DFT results

PBE run on Zr2TiIn (P4/mmm) finished: E_form = -0.19 eV/atom
r2SCAN+rVV10 run on KLi3S2 (Pmn21) finished: atomic volume = 17.7 Å³/atom
r²SCAN run on BaTi3GaBi4 (P6/mmm), nonmagnetic calculation finished: modulus of rigidity = 7 GPa, E = 20 GPa
PBE run on Cs2SrSn4 (I4/mcm) finished: ρ = 4.54 g/cm3, formation energy ΔE_cp relative to the most competing phases = 61 meV atom⁻¹, cohesion energy = 2.60 eV/atom, total DOS at the Fermi energy = 0.13 per eV per atom
HSE06 run on Fe5Se6 (C222) finished: computed band gap E_g = 1.64 eV
GW (G₀W₀@HSE06) run on PaCI (P4/nmm), start: HSE06 finished: computed band gap E_g = 1.83 eV
PBE run on Ti2Pt3 (I41/a) finished: E_form = -0.91 eV/atom
the learned potential PET-MAD (on structures that it relaxed and DFT didn't) run on Na2Sr2(O2)3 (I213), ion: Na, by: vacancy finished: MLIP energy barrier for sodium migration via the vacancy mechanism = 0.48 eV, Na vacancy migration barrier for 3D diffusion (machine-learning potential) = 0.48 eV
r2SCAN+rVV10 run on CsCuS (Cmcm) finished: ρ = 4.13 g/cm3, cohesion energy = 3.51 eV/atom
PBE run on C14 YOs2 finished: ρ = 14.35 g/cm3, formation energy ΔE_cp relative to the most competing phases = -183 meV atom⁻¹, cohesion energy = 7.30 eV/atom, total DOS at the Fermi energy = 1.10 per eV per atom
r2SCAN+rVV10 run on HfGeF8 (C2/c) finished: E_form = -3.31 eV/atom
HSEsol run on Na2SnS3 (C2/m) finished: E_form = -0.96 eV/atom
HSE06+D3 run on HgInAlTe4 (I-4) finished: net magnetization = 0.00 Bohr magnetons per atom
HSE06 run on TlCu2VS4 (I-4) finished: computed band gap E_g = 1.93 eV
RPBE against the same mixture run on CsLa2CuSe6 (C2/c), compare: mixture finished: ΔE_RPBE vs. competing-phase mixture = -28 meV atom⁻¹
HSEsol run on Cu6TaNbTe8 (P-4m2) finished: atomic volume = 26.0 Å³/atom
PBE run on YTaOs4 (F-43m) finished: bulk modulus K = 249 GPa
r2SCANh run on Na2HgO2 (Fddd) finished: computed band gap E_g = 3.38 eV
r2SCAN+rVV10 run on Sm3TiBi5 (P63/mcm) finished: ρ = 10.28 g/cm3, formation energy ΔE_cp relative to the most competing phases = 29 meV atom⁻¹, total DOS at the Fermi energy = 0.33 per eV per atom
r2SCAN+rVV10 run on EuS2 (I4/mcm) finished: ρ = 5.43 g/cm3, formation energy ΔE_cp relative to the most competing phases = 81 meV atom⁻¹, cohesion energy = 4.52 eV/atom, total DOS at the Fermi energy = 0.08 per eV per atom
PBE0 run on BeP2O6 (Fdd2) finished: atomic volume = 12.6 Å³/atom [measured: BeP2O6 (P21/c): volume 11.51 Å³/atom (diffraction)]
r²SCAN run on MoRe3Co2P3 (Amm2), no spin finished: modulus of rigidity = 137 GPa, E = 355 GPa
r2SCAN+D4 run on Li4BiSe2I3 (P3m1) finished: atomic volume = 29.3 Å³/atom
RPBE run on BaSrS2 (R-3m), compare: mixture finished: RPBE equilibrium volume = 31.62 Å³/atom, ΔE_f (RPBE) = -2.066 eV/atom
r2SCAN+rVV10 run on Rb5Sc3Mo2S10 (C2/m) finished: atomic volume = 23.1 Å³/atom
r2SCAN+rVV10 run on MnNiBe2 (P4/mmm) finished: maximum local magnetic moment = 3.20 Bohr magnetons, spontaneous magnetization = 0.00 T, absolute value of the spin polarization at E_F = 0.0 %, energy of the lowest non-ferromagnetic order relative to the ferromagnetic state = -30.7 meV per magnetic atom
AFQMC on cohesion (against r2SCAN+rVV10) run on CuAu-type CuGaS2 finished: AFQMC correction to the cohesive energy = -0.15 eV/atom
r2SCAN+rVV10 run on V2Te2I (P3m1) (remark: the magnetic order is undecided) finished: net magnetization = 1.00 Bohr magnetons per atom
r²SCAN run on ZrPd (Cmcm), (111) surface finished: surface energy = 1.60 J/m²
HSE06 run on K2NiP2 (Cmcm) finished: computed band gap E_g = 0.00 eV
r²SCAN run on Eu2ZnH4Br2 (C2) finished: E_form = -1.01 eV/atom
r²SCAN run on LiCr2O4 (P21/c) finished: atomic volume = 9.4 Å³/atom